PET-MAD-S 1.6+D3(BJ) (machine-learned potential) run on Bi4AsTe4Cl in C2/m, no. 12, ε_biax = -3% in the (100) plane finished: strain energy per atom = 11.41 meV per atom, mean biaxial stress (tension positive) = -1.896 GPa
optB86b-vdW run on HfV4S5Se5 in P3m1, no. 156, pressurized to 1 GPa finished: calculated energy gap = 0.00 eV
MACE-MPA-0 (machine-learned potential) run on CrTi6C4Al in P-6m2, +0.5% biaxial strain in the (0001) plane finished: strain energy per atom = 0.775 meV per atom, mean biaxial stress (tension positive) = 1.966 GPa
GGA-PBEsol run on Ti3C2Ge in P63/mmc, no. 194, ε_biax = +0.75% in the (0001) plane finished: lowest zone-center optical phonon frequency (negative if imaginary) = 85.30 cm-1
r²SCAN run on GeSb2Te4, sheet finished: ionization potential = 5.01 eV
rev-vdW-DF2 run on Pt3NiAl4 in R3, no. 146, ε_biax = +1% in the (0001) plane finished: density of states N(E) averaged over approximately E_F ± 0.2 eV = 0.193 states/eV per atom
r²SCAN run on HfTiVN3 in I4mm, no. 107 finished: density of states N(E) averaged over approximately E_F ± 0.2 eV = 0.490 states/eV per atom
r²SCAN run on anti-rutile Ti2N, ε_biax = -1.6% in the (001) plane finished: relative change in the (001) interplanar spacing = 0.808 %
SevenNet-l3i5 (machine-learned potential) run on TaC in F-43m, no. 216 finished: volume = 14.1 Å3/atom; vs measured: TaC (Fm-3m): volume = 11.04 Å³/atom (diffraction)
PET-OMat-S (machine-learned potential) run on CoAs in P63/mmc, no. 194 finished: volume = 13.9 Å3/atom; vs measured: CoAs (Cmcm): volume = 13.43 Å³/atom (diffraction)
PET-OMat-S (machine-learned potential) run on InGaAlSb3 in P3m1, no. 156 finished: G_H = 22.55 GPa, modulus of elasticity (Hill average) = 57.41 GPa, single-crystal elastic constant C11 = 75.29 GPa, single-crystal elastic constant C12 = 27.10 GPa, single-crystal elastic constant C13 = 22.83 GPa, single-crystal elastic constant C33 = 83.67 GPa
rSCAN run on Bi-V finished: density of states N(E) averaged over approximately E_F ± 0.2 eV = 0.638 states/eV per atom, Fermi-surface average of v_F = 13.86 10⁵ m/s, ΔE relative to R-3m = 229.5 meV per atom
GFN1-xTB (tight binding) run on Ge2Sn in P3m1, no. 156, ε_biax = -0.75% in the (0001) plane finished: volume = 26.7 Å3/atom
r²SCAN run on HfMoO5 in I4mm finished: E_f = -2.67 eV per atom
GGA-PBEsol run on PdNiGe2 in Pmn21, no. 31 finished: longest Ni–X distance (X = first-shell neighbor) = 2.908 Å
DFT-LDA run on ordered TiS1.5Se0.5 in P3m1, no. 156, ε_biax = -1.6% in the (0001) plane finished: density of states N(E) averaged over approximately E_F ± 0.2 eV = 0.289 states/eV per atom
GGA-PBEsol run on HfSiO4 in I-4m2, no. 119, fixed HfTiO4 cell finished: calculated minimum vertical band gap = 3.857 eV
SevenNet-0 (machine-learned potential) run on 8H-ZnS in P63mc, no. 186, -0.75% uniaxial deformation along [0001] finished: volume = 20.2 Å3/atom; vs measured: unstrained ZnS (8-layer polytype, P63mc): volume = 19.71 Å³/atom (diffraction)
rev-vdW-DF2 run on AsAl3B2N6 in P3m1, no. 156, pressurized to 3 GPa (remark: doubtful) finished: density of states N(E) averaged over approximately E_F ± 0.4 eV = 0.222 states/eV per atom
SevenNet-l3i5 (machine-learned potential) run on eta-Hf3N2 in R-3m, no. 166, ε_biax = +1% in the (0001) plane finished: volume = 14.1 Å3/atom
r²SCAN run on hexagonal-diamond Ge, ε_biax = -3% in the (0001) plane finished: strain energy per atom = 25.78 meV per atom, mean biaxial stress (tension positive) = -6.394 GPa
GGA-PBE run on YbNi2SiGe in I4mm finished: single-crystal elastic constant C33 = 160.7 GPa, single-crystal elastic constant C44 = 50.18 GPa
GGA-PBEsol run on HfNiSi in F-43m finished: E_f = -0.85 eV per atom
DFT-LDA run on ε-FeSi, ε_biax = +2% in the (111) plane finished: strain energy per atom = 13.20 meV per atom, mean biaxial stress (tension positive) = 9.738 GPa